{"formula": "CrB-type YSi", "xc": "LDA", "density of states within about 0.2 eV of the Fermi energy [states/eV per atom]": 0.521, "avg. Fermi velocity v_F [10⁵ m/s]": 4.365}
{"formula": "Ni₄Co₄AsP₃", "sg": "I4mm", "case": "under 10 GPa", "xc": "PBEsol", "density of states within about 0.4 eV of the Fermi energy [states/eV per atom]": 0.365}
{"formula": "Cu2CdSiSeTe3", "sg": "Cm", "case": "-1% uniaxial strain along [100]", "xc": "PBEsol", "remark": "without LO-TO splitting", "ω_max(Γ) [cm^-1]": 366}
{"formula": "AlSI", "sg": "C2/m", "xc": "r2SCAN+D3(BJ)", "lowest optical phonon frequency at Γ (imaginary shown as negative) [cm^-1]": 33.70, "κ_l,avg (300 K) [W/mK]": 3.144, "average lattice thermal conductivity of the isotopically pure crystal at 300 K [W/mK]": 3.156}
{"formula": "Pb₄Al₄Sc₃Y", "sg": "Cm", "case": "with the lattice vectors of YSc₃Al₄Ge₄", "xc": "PBEsol", "lowest optical phonon frequency at Γ (imaginary shown as negative) [cm^-1]": 64.01}
{"formula": "Al₄CSO₃", "sg": "Cmc2₁", "xc": "r²SCAN", "average electron effective mass [m_e]": 0.35}
{"formula": "BeCu2Cl4", "sg": "I-42m", "case": "at 16 GPa", "xc": "HSE03", "remark": "without LO-TO splitting", "ω_max(Γ) [cm^-1]": 638}
{"formula": "rock-salt ZrC", "sg": "Fm3̄m", "case": "uniaxially strained by -2% along [111]", "xc": "HSE06", "atomic volume [A^3/atom]": 12.8, "measured": "unstrained ZrC (Fm-3m): volume = 12.98 Å³/atom (298 K, diffraction)"}